{"compound": "Al3GaIn2As6", "space_group": "#21", "method": "r²SCAN", "remark": "without LO-TO splitting", "top optical phonon [cm-1]": 361}
{"compound": "AgBiOSe", "space_group": "P4/nmm", "system": "+1.5% biaxial strain in the (110) plane", "method": "r²SCAN", "remark": "without LO-TO splitting", "top optical phonon [cm-1]": 405}
{"compound": "IrSbTe", "space_group": "#198", "method": "PBEsol", "remark": "without LO-TO splitting", "top optical phonon [cm-1]": 205}
{"compound": "ordered Sn0.6Ge0.4Te2", "space_group": "#164", "method": "r²SCAN+rVV10", "remark": "doubtful: it relaxed to a cell whose proportions differ from the given one's by over 8%; without LO-TO splitting", "top optical phonon [cm-1]": 184}
{"compound": "In4As2NP", "space_group": "#8", "system": "pressurized to 2 GPa", "method": "r²SCAN", "remark": "without LO-TO splitting", "top optical phonon [cm-1]": 474}
{"compound": "ordered In0.5Ga0.5Sb0.75As0.25", "space_group": "#156", "system": "+3% (0001) biaxial strain, out-of-plane dimension fixed", "method": "PET-MAD-S 1.6 (machine-learned potential)", "remark": "without LO-TO splitting", "top optical phonon [cm-1]": 211}
{"compound": "double perovskite Sr2AlTaO6", "space_group": "Fm-3m", "method": "PBEsol", "remark": "without LO-TO splitting", "top optical phonon [cm-1]": 858}
{"compound": "SnHgSe", "space_group": "#67", "method": "LDA", "remark": "without LO-TO splitting", "top optical phonon [cm-1]": 135}
{"compound": "A7 antimony", "method": "LDA", "remark": "without LO-TO splitting", "top optical phonon [cm-1]": 148, "experiment": "highest zone-centre phonon 150.1 cm⁻¹ (rhombohedral beta-antimony, Raman microscopy)"}
{"compound": "W5Nb4", "space_group": "#164", "method": "PET-OMat-S (machine-learned potential)", "remark": "without LO-TO splitting", "top optical phonon [cm-1]": 235}
{"compound": "Li2NaAs", "space_group": "#160", "method": "PET-OMat-S (machine-learned potential)", "remark": "without LO-TO splitting", "top optical phonon [cm-1]": 430}
{"compound": "D03-ordered triiron aluminide", "method": "r²SCAN", "remark": "without LO-TO splitting", "top optical phonon [cm-1]": 355}
{"compound": "MgCaK2F6", "space_group": "#225", "system": "with the lattice vectors of Rb2CaMgF6", "method": "r²SCAN", "remark": "without LO-TO splitting", "top optical phonon [cm-1]": 481}
{"compound": "CuKCl2", "space_group": "#166", "system": "+2% isotropic strain within the (0001) plane", "method": "LDA", "remark": "without LO-TO splitting", "top optical phonon [cm-1]": 444}
{"compound": "ordered Sc1.5Ga0.5YN3", "space_group": "#187", "method": "PET-MAD-S 1.6+D3(BJ) (machine-learned potential)", "remark": "without LO-TO splitting", "top optical phonon [cm-1]": 761}
{"compound": "YO2", "space_group": "#12", "method": "r²SCAN", "remark": "without LO-TO splitting", "top optical phonon [cm-1]": 898}
{"compound": "SiGeN2O", "space_group": "#1", "method": "HSE06", "remark": "without LO-TO splitting", "top optical phonon [cm-1]": 976}
{"compound": "Ba2TiOS3", "space_group": "Immm", "method": "MACE-MPA-0 (machine-learned potential)", "remark": "without LO-TO splitting", "top optical phonon [cm-1]": 322}
{"compound": "FePTe", "space_group": "#14", "method": "r²SCAN", "remark": "without LO-TO splitting", "top optical phonon [cm-1]": 424}
{"compound": "CrB-type nickel monoboride", "method": "PET-OMat-S (machine-learned potential)", "remark": "without LO-TO splitting", "top optical phonon [cm-1]": 755}
{"compound": "AlRuMn", "space_group": "#129", "system": "with the lattice vectors of MnFeAl", "method": "PET-OMat-S (machine-learned potential)", "remark": "without LO-TO splitting", "top optical phonon [cm-1]": 429}
{"compound": "InMn", "space_group": "#191", "method": "HSE12", "remark": "without LO-TO splitting", "top optical phonon [cm-1]": 235}
{"compound": "GaRe2C", "space_group": "#194", "method": "r²SCAN", "remark": "without LO-TO splitting", "top optical phonon [cm-1]": 664}
{"compound": "ordered Cs0.25Rb0.25K0.5I", "space_group": "#10", "method": "LDA", "remark": "without LO-TO splitting", "top optical phonon [cm-1]": 129}
{"compound": "LaGa4", "space_group": "I4/mmm", "method": "HSE06", "remark": "without LO-TO splitting", "top optical phonon [cm-1]": 238}
{"compound": "Cu2PtNiSr4P4", "space_group": "#44", "system": "-2% isotropic strain within the (001) plane", "method": "MACE-MPA-0 (machine-learned potential)", "remark": "without LO-TO splitting", "top optical phonon [cm-1]": 294}
{"compound": "GaPd2SrP", "space_group": "#107", "method": "PET-OMAD-S (machine-learned potential)", "remark": "without LO-TO splitting", "top optical phonon [cm-1]": 271}
{"compound": "Mo2WSe2Te4", "space_group": "#187", "system": "-4.5% (0001) biaxial strain, out-of-plane dimension fixed", "method": "r²SCAN+rVV10", "remark": "without LO-TO splitting", "top optical phonon [cm-1]": 309}
{"compound": "GaInS3", "space_group": "#36", "system": "-3% [100] uniaxial strain", "method": "r²SCAN+D3(BJ)", "remark": "without LO-TO splitting", "top optical phonon [cm-1]": 395}
{"compound": "SnHfGe2O8", "space_group": "#44", "method": "r²SCAN", "remark": "without LO-TO splitting", "top optical phonon [cm-1]": 847}
{"compound": "PtMo", "space_group": "#51", "system": "-1% [001] uniaxial strain", "method": "HSE06", "remark": "without LO-TO splitting", "top optical phonon [cm-1]": 235}
{"compound": "Sc3AsS2Se4", "space_group": "#8", "system": "+2.25% strain along [010], no Poisson relaxation", "method": "MACE-MPA-0+D3(BJ) (machine-learned potential)", "remark": "without LO-TO splitting", "top optical phonon [cm-1]": 297}